Computed values

HSE06@PBE run on SnGeO₄ (P2₁/c, no. 14) finished: calculated smallest direct gap = 2.011 eV
HSE06 hybrid DFT run on In₂PAs (R3m, no. 160) finished: calculated smallest direct gap = 0.771 eV
DFT-LDA run on 4H-SnS2 (P63mc), sheet, 3 layers finished: calculated smallest direct gap = 1.468 eV; vs experiment: bulk SnS2 (CdI2 type, P-3m1): smallest direct gap 2.88 eV (single crystal, forbidden direct transitions, optical absorption)
PBE+D3 run on InGaSe₂ (R3m, no. 160), two-dimensional structure, 1 layer finished: calculated smallest direct gap = 1.679 eV
LAK run on orthorhombic SnSe (Pnma, no. 62) finished: calculated smallest direct gap = 1.201 eV; vs experiment: smallest direct gap 1.05 eV (orthorhombic layered Pmcn, 300 K, polarised white-light reflection/transmission)
DFT (PBE) run on (001)-oriented YTaO₄ surface (P2₁/c, no. 14), 11.3 Å film finished: calculated smallest direct gap = 3.995 eV; vs experiment: bulk YTaO4 (C2/c): optical gap 5.0 eV (single crystal, absorption edge from Tauc plots of polarized transmittance)
HSE06@PBE run on LiCaP (P-62m, no. 189) finished: calculated smallest direct gap = 2.321 eV
HSE06@PBE run on (0001)-oriented SrCd₂P₂ surface (P-3m1, no. 164), 14.6 Å film finished: calculated smallest direct gap = 1.382 eV; vs experiment: SrCd2P2 (P-3m1): band gap 1.29 eV (a direct gap, at 298 K, by photoluminescence, on a powder)
HSEsol run on (0001)-oriented α-quartz SiO₂ surface (P3₂21, no. 154), 5.5 Å film finished: calculated smallest direct gap = 5.237 eV; vs experiment: bulk SiO2 (P42/mnm): optical gap 8.75 eV (single crystal, 290 K, optical absorption threshold)
DFT-LDA run on MoSSe (P63mc), sheet, 3 layers finished: calculated smallest direct gap = 0.541 eV
DFT (PBE) run on alpha-GeTe (R3m) finished: calculated smallest direct gap = 0.464 eV
HSE06@PBE run on orthorhombic ZnGeN2 (Pna21), (100) surface, 5.5 Å film finished: calculated smallest direct gap = 2.687 eV; vs experiment: bulk ZnGeN2 (Pna21): band gap 3.4 eV (photoluminescence)
HSE06@PBE run on monoclinic InSe (C2/m, no. 12) finished: calculated smallest direct gap = 1.879 eV; vs experiment: InSe (rhombohedral, R3m): smallest direct gap 1.35 eV
HSE06@PBE run on (010)-oriented ZnSiS₃ surface (Cc, no. 9), 16.7 Å film finished: calculated smallest direct gap = 3.107 eV
DFT (PBEsol) run on CdZn₂S₂Se (Imm2, no. 44) finished: calculated smallest direct gap = 1.169 eV
HSE06@PBE run on (010)-oriented Ga₂Al₃Sb₅ surface (Cm, no. 8), 4.4 Å film finished: calculated smallest direct gap = 1.930 eV
PBEsol+D3 run on (100)-oriented GeSi₂N₄ surface (P2₁/m, no. 11), 13.5 Å film finished: calculated smallest direct gap = 1.678 eV
r2SCAN meta-GGA run on AlAs finished: calculated smallest direct gap = 2.637 eV; vs experiment: smallest direct gap 3.1 eV (300 K, at Gamma)
HSEsol run on HfTiO4 (P2/c), (001) surface, 10.3 Å film finished: calculated smallest direct gap = 3.755 eV
HSE06@PBE run on (110)-oriented ZnTe surface, 13.1 Å film finished: calculated smallest direct gap = 2.303 eV; vs experiment: bulk ZnTe (zincblende, F-43m): band gap 2.3 eV
vdW-DF-cx run on ZrNCl (R-3m), sheet, 3 layers finished: calculated smallest direct gap = 2.104 eV; vs experiment: bulk ZrNCl (R-3m): smallest direct gap 3.4 eV (at an unstated temperature, by optical absorption)
HSE06@PBE run on (11-20)-oriented InGaN₂ surface (R3m, no. 160), 6.8 Å film finished: calculated smallest direct gap = 1.770 eV; vs experiment: In0.5Ga0.5N (alloy, wurtzite, P63mc): band gap 1.75 eV (film, 295 K, optical absorption)
r2SCAN meta-GGA run on Hf₃SiO₈ (Cmmm, no. 65) finished: calculated smallest direct gap = 3.326 eV
HSE06 hybrid DFT run on (0001)-oriented Li₃Bi surface (P6₃/mmc, no. 194), 12.7 Å film finished: calculated smallest direct gap = 1.404 eV
SCAN run on (11-20)-oriented In₃Ga₂As₃Sb₂ surface (R3m, no. 160), 4.4 Å film finished: calculated smallest direct gap = 1.648 eV
MS2 run on 1T-HfSe₂ finished: calculated smallest direct gap = 1.516 eV; vs experiment: smallest direct gap 2.02 eV (1T, reflectivity)
HSE06@PBE run on (100)-oriented CsCNS surface (Pnma, no. 62), 4.1 Å film finished: calculated smallest direct gap = 5.180 eV
HSE06 hybrid DFT run on (11-20)-oriented SrZrO₂ surface (R3m, no. 160), 7.3 Å film (remark: doubtful) finished: calculated smallest direct gap = 0.406 eV
HSE06 hybrid DFT run on chalcopyrite CuGaSe₂ finished: calculated smallest direct gap = 1.300 eV; vs experiment: band gap 1.7 eV (chalcopyrite, direct)
PBE+D3 run on Hg2AsI (R3m), (11-20) surface, 4.5 Å film finished: calculated smallest direct gap = 2.216 eV
HSEsol run on ZnS, slab cut parallel to the (110) plane, about 10 Å thick finished: calculated smallest direct gap = 3.575 eV
HSE06@PBE run on Al3P2As (I-4m2), (100) surface, 3.9 Å film finished: calculated smallest direct gap = 3.008 eV